KNaFeF$_4$ in I4mm, uniaxial strain ε = +1% along [001]
functional: PBEsol
total magnetic moment per atom: 0.0 μ_B/atom

Mn$_3$Fe$_3$Pb$_2$ in P-6m2
functional: PBE
D(E) averaged from about 0.2 eV below to about 0.2 eV above E$_F$: 0.761 states/eV per atom
spin polarisation near the Fermi level: 22.70 %
largest on-site spin moment: 1.985 μB

CuFe$_{11}$O$_{17}$ in Cm
functional: PBE+U
total magnetic moment per atom: 0.5 μ_B/atom

CaPbZr$_2$O$_6$ in Pmm2
functional: HSE06@PBE
calculated minimum direct energy gap: 4.656 eV

Cu$_3$In$_2$AlO$_6$ in C2/m, biaxial ε$_∥$ = +1%, (001) plane
functional: PBEsol
remark: doubtful
directionally averaged hole effective mass (harmonic mean): 3.341 m0

Cu$_3$TeS$_3$Cl in R3m, biaxial ε$_∥$ = -0.8%, (10-10) plane
functional: PBE
remark: doubtful
directionally averaged hole effective mass (harmonic mean): 0.938 m0

In$_5$BN$_6$ in P31m
functional: GFN1-xTB (tight binding)
C44: 34.07 GPa

Cu4BN2Cl in P4/mmm
functional: HSEsol
calculated band gap: 0.4 eV

ZnLa$_2$TiO$_6$ in R-3
functional: HSE06
calculated minimum direct energy gap: 4.802 eV
measured: ZnLa2TiO6 (P21/c): band gap = 3.9 eV (powder, diffuse reflectance)

In4N3Cl3 in Cm, -0.5% biaxial strain in the (001) plane
functional: HSE06@PBE
remark: doubtful: the step to a band edge, which was taken from another method's bands, may not hold here
calculated minimum direct energy gap: 0.627 eV

ordered Mg$_{0.5}$Hg$_{0.5}$S in R3m, biaxial ε$_∥$ = +3%, (0001) plane
functional: r2SCAN
remark: without LO-TO splitting
top zone-centre optical mode: 326 cm⁻¹

ordered Ga$_{1.5}$Al$_{0.5}$O$_3$ in R32
functional: PBEsol
calculated minimum direct energy gap: 3.491 eV
measured: Ga1.5Al0.5O3 (alloy, monoclinic beta, C2/m): band gap = 5.15 eV (film, XPS energy loss onset)